{"compound": "TeO2", "space_group": "#14", "method": "r2SCAN+D4", "atomic volume [Å3/atom]": 15.0, "measured": "TeO2 (P41212): volume 14.70 Å³/atom (diffraction)"}